Rb3CoH6 (Fm-3m), at 3 GPa
functional: hybrid DFT (HSE06)
calculated direct gap E_g,dir: 4.431 eV
median photon energy of the optical transitions: 9.814 eV

tantala (#139)
functional: DFT (PBEsol)
calculated direct gap E_g,dir: 1.590 eV
measured: Ta2O5 (Amm2): band gap 4.0 eV (powder, diffuse reflectance)